Calculated properties

1. TmTl3 in Pm-3m: PBE mass density 12.06 g/cm^3, decomposition energy ΔEd (compound minus competing phases) -5 meV per atom, DOS at EF 0.53 per eV per atom
2. Na₃Ru₂P₂ in I4/mmm: r²SCAN shear modulus G 26 GPa, elastic modulus 61 GPa
3. Pr₄MgMn₃O₁₂ in P1̄: r²SCAN (remark: 4f moments left out) highest magnetic moment on any atom 3.38 μB, volume magnetization μ0M 0.55 T, magnitude of the spin polarization at the Fermi level 100 %, energy by which FM order is favored over the best competing order 18 meV per magnetic atom
4. BaCo₃O₆ in Cmcm: r²SCAN total magnetic moment per atom 0.00 μ_B/atom
5. LiIrSn₄ in I4/mcm: r²SCAN cell volume per atom 20.8 Å3/atom [observed: volume = 20.35 Å³/atom (diffraction)]
6. β-SrSi2 in I41/amd: the RPA on formation and cohesion (on PBEsol's orbitals) cohesive energy in the random-phase approximation 3.76 eV/atom, RPA-calculated E_form -0.36 eV/atom [observed: formation enthalpy = -120.9 kJ/mol (298 K, Knudsen effusion mass spectrometry and weight loss)]
7. Fe₄Co₃Rh in R3̄m: r²SCAN highest magnetic moment on any atom 3.20 μB, volume magnetization μ0M 2.29 T, magnitude of the spin polarization at the Fermi level 42 %, energy by which FM order is favored over the best competing order 109 meV per magnetic atom
8. Cu3VTe4 in P-43m: PBE ΔHf -0.24 eV/atom